DFT results

crystal & space group & functional & formation energy [eV/atom] & measured \\
\hline
monoclinic Mn$_2$YH & C2/m & DFT (r2SCAN) & -0.2 & - \\
Ga3W2Se7 & P-6 & HSE06+D3 & -0.6 & - \\
BiMg2InTe2 & P3m1 & r²SCAN+rVV10 & -0.7 & - \\
Rb3Na2Hg9 & Immm & DFT (r2SCAN) & -0.3 & - \\
rhombohedral ThNaS$_2$ & R-3m & r²SCAN+rVV10 & -1.9 & - \\
Nb6GaAs & Pm-3 & r²SCAN+rVV10 & -0.4 & - \\
YTiO3 & P-1 & r²SCAN+U & -3.5 & - \\
gamma-Si$_3$N$_4$ & Fd-3m & r²SCAN+rVV10 & -1.2 & formation enthalpy -776 kJ/mol (powder, oxide melt drop solution calorimetry) \\
monoclinic GeSi$_2$N$_4$ & Cc & DFT (r2SCAN) & -0.9 & - \\
tetragonal Zn$_7$HgSe$_4$S$_4$ & P-42m & DFT (r2SCAN) & -0.8 & - \\
tetragonal Mg$_3$BN$_3$ & P4/mmm & DFT (r2SCAN) & -1.0 & - \\
orthorhombic LaBa$_3$Si$_4$ & Pmm2 & DFT (r2SCAN) & -0.5 & - \\